{"compound": "alpha-GaPO4", "space_group": "P3121", "method": "GGA-PBE", "lattice constant a [Å]": 5.010, "c [Å]": 11.26, "ρ_calc [g/cm³]": 3.353, "mean distance to the closest neighbouring atom [Å]": 1.596, "min. NN distance for Ga [Å]": 1.840, "lab value": "a = 4.9, c = 11.05 Å (single crystal), density 3.57 g/cm³ (α-quartz homeotype, single crystal, 298 K)"}
{"compound": "Ge1 Ni3 Pd3 Si2", "space_group": "P-6, no. 174", "system": "at 4 GPa", "method": "GGA-PBEsol", "lattice constant a [Å]": 6.111, "c [Å]": 3.440, "ρ_calc [g/cm³]": 9.314, "mean distance to the closest neighbouring atom [Å]": 2.354, "minimum first-shell distance around Ni [Å]": 2.302, "first-shell Ni bond distance (max.) [Å]": 2.336}
{"compound": "Mo3 N4 W1", "space_group": "P2/m, no. 10", "system": "+2% [010] uniaxial strain", "method": "GGA-PBE", "lattice constant a [Å]": 4.921, "lattice parameter b [Å]": 2.915, "c [Å]": 5.689, "ρ_calc [g/cm³]": 10.74, "mean distance to the closest neighbouring atom [Å]": 2.179, "minimum first-shell distance around W [Å]": 2.172}
{"compound": "Be1 Gd1 Zn12", "space_group": "Fm-3c, no. 226", "method": "PBE+U", "lattice constant a [Å]": 12.00}
{"compound": "Al1 N6 Sc2 Y3", "space_group": "Cm, no. 8", "system": "ε_biax = -0.8% in the (100) plane", "method": "r2SCAN meta-GGA", "lattice constant a [Å]": 14.74, "lattice parameter b [Å]": 3.233, "c [Å]": 6.480, "ρ_calc [g/cm³]": 5.146, "mean distance to the closest neighbouring atom [Å]": 2.205, "minimum first-shell distance around Sc [Å]": 2.177}
{"compound": "Cd1 Cs1 F2 I1", "space_group": "Pmmm, no. 47", "system": "ε_biax = -1% in the (001) plane", "method": "GGA-PBE", "lattice constant a [Å]": 4.052, "lattice parameter b [Å]": 4.388, "c [Å]": 15.43, "ρ_calc [g/cm³]": 4.967, "mean distance to the closest neighbouring atom [Å]": 2.650, "minimum first-shell distance around F [Å]": 2.259}
{"compound": "Al3 As2 P1", "space_group": "Imm2, no. 44", "method": "GGA-PBE", "lattice constant a [Å]": 4.001, "lattice parameter b [Å]": 11.99, "c [Å]": 5.651, "ρ_calc [g/cm³]": 3.206, "mean distance to the closest neighbouring atom [Å]": 2.419, "minimum first-shell distance around As [Å]": 2.470}
{"compound": "Li2FeNi3O8", "space_group": "R-3m", "method": "DFT-LDA", "lattice constant a [Å]": 5.605, "c [Å]": 13.63, "ρ_calc [g/cm³]": 5.020, "mean distance to the closest neighbouring atom [Å]": 1.873}
{"compound": "Mo3ReS8", "space_group": "P-6m2", "system": "-3.6% biaxial strain in the (0001) plane", "method": "r²SCAN+D3(BJ)", "lattice constant a [Å]": 3.065, "c [Å]": 24.97, "ρ_calc [g/cm³]": 5.973, "mean distance to the closest neighbouring atom [Å]": 2.384, "minimum first-shell distance around Re [Å]": 2.397, "first-shell Re bond distance (max.) [Å]": 2.397}
{"compound": "CoPd2Ni", "space_group": "P4/mmm", "system": "+3% biaxial strain in the (110) plane", "method": "GGA-PBE", "lattice constant a [Å]": 3.841, "c [Å]": 3.744, "ρ_calc [g/cm³]": 9.946, "mean distance to the closest neighbouring atom [Å]": 2.647, "minimum first-shell distance around Co [Å]": 2.647, "first-shell Co bond distance (max.) [Å]": 2.784}
{"compound": "Cd1 S1", "space_group": "R3m, no. 160", "system": "initially R3m, polymorph 1", "method": "GGA-PBE", "lattice constant a [Å]": 4.198, "c [Å]": 71.84, "ρ_calc [g/cm³]": 4.595, "mean distance to the closest neighbouring atom [Å]": 2.568, "min. NN distance for Cd [Å]": 2.567, "lab value": "Cd1 S1 (wurtzite, zincblende): density 4.82 g/cm³ (300 K)"}
{"compound": "Co2 F8 Rb2 Sr1", "space_group": "R-3m, no. 166", "method": "PBE+U", "lattice constant a [Å]": 6.195, "c [Å]": 21.77}
{"compound": "Al2 La1 Lu1 O6", "space_group": "Imm2, no. 44", "method": "GGA-PBEsol", "lattice constant a [Å]": 5.282, "lattice parameter b [Å]": 7.455, "c [Å]": 5.287, "ρ_calc [g/cm³]": 7.399, "mean distance to the closest neighbouring atom [Å]": 1.973}
{"compound": "MnB2", "space_group": "P6/mmm", "system": "at 10 GPa", "method": "GGA-PBEsol", "lattice constant a [Å]": 2.961, "c [Å]": 2.826, "ρ_calc [g/cm³]": 5.924, "mean distance to the closest neighbouring atom [Å]": 1.879, "minimum first-shell distance around B [Å]": 1.710, "first-shell B bond distance (max.) [Å]": 1.710, "lab value": "MnB2 (P6/mmm) at ambient pressure: a = 3.009, c = 3.039 Å, density 5.3 g/cm³"}
{"compound": "BaPbZr2O6", "space_group": "Pmm2", "method": "GGA-PBEsol", "lattice constant a [Å]": 4.171, "lattice parameter b [Å]": 8.333, "c [Å]": 4.203, "ρ_calc [g/cm³]": 7.080, "mean distance to the closest neighbouring atom [Å]": 2.183}
{"compound": "Al1 Ga3 V5", "space_group": "P63/mcm, no. 193", "method": "GGA-PBE", "lattice constant a [Å]": 7.566, "c [Å]": 5.146}